Task: estimate the PBEsol result for AgYSSe (Cmm2, No. 35).
Answer: cell volume per atom 22 Å³ per atom

Q: What does HISS give for Ag2GeS2Te (Cmc21)?
A: The cell volume per atom is 25 Å³ per atom.

Task: estimate the PET-OMAD-S (machine-learned potential) result for BaSi2 (P4332, No. 212).
Answer: cell volume per atom 25 Å³ per atom
Experimentally, BaSi2 (P-3m1) has a volume of 25.20 Å³/atom (diffraction).

Q: What does PET-MAD-S 1.6 (machine-learned potential) give for Sr6Ca2N4Se (R3m) (+1.6% biaxial strain in the (0001) plane)?
A: The cell volume per atom is 27 Å³ per atom.

Q: What does r²SCAN give for Y6C2NO3 (C2/m, No. 12)?
A: The cell volume per atom is 15 Å³ per atom.

Task: estimate the r2SCAN-L result for AgPt3Ru2 (P4/mmm, No. 123).
Answer: cell volume per atom 15 Å³ per atom

Task: estimate the r²SCAN result for CuSiPS (R3m, No. 160).
Answer: cell volume per atom 18 Å³ per atom

Task: estimate the PBEsol result for GaAgSr2 (Fm-3m, No. 225).
Answer: cell volume per atom 28 Å³ per atom